DFT-HSE06 predicts that tetragonal Ta4RhFe3 (P4/mmm) has a density of states within about 0.2 eV of the Fermi level of 0.642 states/eV per atom, a spin polarisation near the Fermi level of 37.50 % and a largest spin moment on one atom of 2.582 μB.
DFT-HSE06 gives rhombohedral Ba2LaTaO6 (R-3) (remark: doubtful: the cell's symmetry or starting geometry may have kept it from a lower structure) a shortest distance from Ba to its first shell of neighbours of 2.706 Å and a longest distance from Ba to its first shell of neighbours of 2.706 Å.
PET-MAD-S 1.6 (machine-learned potential) predicts that rhombohedral CdIn4P4Se (R3m) has an elastic constant C44 of 22.11 GPa, a Poisson's ratio (Hill average) of 0.311, a longitudinal speed of sound in a polycrystal of 4.437 km/s, a transverse speed of sound in a polycrystal of 2.322 km/s and an elastic Debye temperature of 260.2 K.
HSEsol gives C2H4N4 (P21/c) a mean electron effective mass of 0.97 m_e.
DFT-PBEsol gives wolframite-type indium orthovanadate a theoretical band gap of 1.64 eV.
MACE-MPA-0 (machine-learned potential) predicts that orthorhombic Zn2GaMg (Pmma) (uniaxially strained by -2% along [001]) has a volume of 17.1 Å³/atom.
DFT-PBEsol predicts that orthorhombic MnRu5Co6 (Cmmm) has a density of states within about 0.4 eV of the Fermi level of 1.427 states/eV per atom, a spin polarisation near the Fermi level of 3.11 % and a largest spin moment on one atom of 2.020 μB.
DFT-PBEsol gives hexagonal LaZnP (P6_3/mmc) a density of 6.459 g/cm³, a mean distance to the nearest neighbour of 2.609 Å, a lattice constant a of 4.036 Å, a lattice constant c of 8.575 Å and a mean distance from the Zn site to its 3 nearest neighbours of 2.330 Å.
DFT-PBEsol predicts that triclinic InC4O2F2 (P-1) has a mean electron effective mass of 0.79 m_e.
DFT (LDA) gives triclinic C6H12AgN2O8 (P-1) (pressurized to 8 GPa) (remark: doubtful: the average over energy may be far from the value at the Fermi level itself, and can even change the other way) a density of states within about 0.4 eV of the Fermi level of 0.098 states/eV per atom.
DFT-PBEsol predicts that 2H-LiTaS2 has a theoretical smallest direct gap of 1.685 eV.
DFT-HSE06 predicts that monoclinic Mn2VS4 (C2/m) has a theoretical band gap of 0.00 eV.
PET-MAD-S 1.6 (machine-learned potential) gives tetragonal NaGaTe2 (I4/mcm) a volume of 29.0 Å³/atom.
DFT-PBEsol predicts that rhombohedral CdCr2VO6 (R3) (uniaxially strained by +3% along [11-20]) has a density of states within about 0.2 eV of the Fermi level of 0.478 states/eV per atom, a spin polarisation near the Fermi level of 99.99 %, a largest spin moment on one atom of 2.492 μB, an energy relative to the unstrained cell of 5.687 meV/atom and a uniaxial stress, positive in tension of 6.059 GPa.
DFT-HSE06 predicts that cubic Y3PbC (Pm-3m) ((110) in-plane biaxial strain of +0.8%) has a theoretical band gap of 0.00 eV.
BEEF-vdW predicts that hexagonal Hf3SnC2 (P6_3/mmc) (lattice parameters set to Hf3GaC2 values) has a density of states within about 0.4 eV of the Fermi level of 0.243 states/eV per atom.
DFT-r2SCAN predicts that wurtz-stannite CZGeSe ((100) in-plane biaxial strain of +0.8%) has a volume of 22.0 Å³/atom. When unstrained Cu2ZnGeSe4 (I-42m) is measured, the volume is 21.73 Å³/atom (diffraction).
AM05 predicts that HfNi2As2 (I4/mmm) has a formation energy of -0.49 eV/atom.
PET-MAD-S 1.6 (machine-learned potential) gives cubic NbPtCu4 (F-43m) (+3.6% (001) biaxial strain, out-of-plane dimension fixed) an energy relative to the unstrained cell of 41.73 meV/atom and a mean in-plane stress, positive in tension of 13.21 GPa.
optPBE-vdW gives alpha-carbon monoxide an elastic constant C11 of 4.94 GPa, an elastic constant C12 of 4.73 GPa and an elastic constant C44 of 3.06 GPa. When it is measured, the C11 is 2.41 GPa (α, 61 K, ultrasonic) and the C12 is 1.44 GPa (α, 61 K, ultrasonic).
optB88-vdW predicts that orthorhombic Ru3Al2B2 (Cmmm) has a density of states within about 0.2 eV of the Fermi level of 0.408 states/eV per atom.
PET-OMat-S (machine-learned potential) gives tetragonal NpP2 (P4/nmm) an elastic constant C44 of 40.87 GPa, a Poisson's ratio (Hill average) of 0.263, a longitudinal speed of sound in a polycrystal of 4.335 km/s, a transverse speed of sound in a polycrystal of 2.458 km/s and an elastic Debye temperature of 309.4 K.
DFT-HSE06 predicts that rhombohedral NaCu3Se2 (R-3m) has a theoretical band gap of 0.84 eV.
SG4 predicts that rhombohedral V2Mn3CoSi2 (R3m) has a theoretical band gap of 0.00 eV.
r2SCAN+D3(BJ) gives monoclinic InGa5Te3Se3 (Cm) a theoretical band gap of 1.31 eV.
DFT-HSE06 predicts that Pb2SnZnSe4 (P4/mmm) (on the lattice of Pb2SnZnS4) has a theoretical band gap of 0.00 eV.
DFT-r2SCAN gives orthorhombic Sr2Fe3O3S2 (Pbam) (remark: doubtful: it includes the strain energy of another functional's geometry) a formation energy of -1.76 eV/atom.
DFT-PBEsol predicts that cubic TiCo (Pm-3m) (uniaxially strained by -1.2% along [111]) has an orbital moment of the most magnetic element of 0.025 μB, an energy relative to the unstrained cell of 1.141 meV/atom and a uniaxial stress, positive in tension of -2.213 GPa.
DFT-PBEsol gives hexagonal ScCr2B6 (P6/mmm) a volume of 8.1 Å³/atom.
DFT-HSE06 predicts that Fe2Co5Ni (I4/mmm) (remark: doubtful: the cells may be in different spin or electronic states, so their differences needn't come from the stated change) has a net magnetic moment of 2.07 μB/atom.
PBEsol+SOC predicts that monoclinic UIr (P2_1/c) (uniaxially strained by +4.5% along [010]) (remark: doubtful) has a net magnetic moment of 0.43 μB/atom. As measured, unstrained UIr (P21/c) has a net moment of 0.25 μB/atom.
vdW-DF2 gives tetragonal Sr2ScNbO6 (P4/mbm) (remark: doubtful) a mean electron effective mass of 0.49 m_e.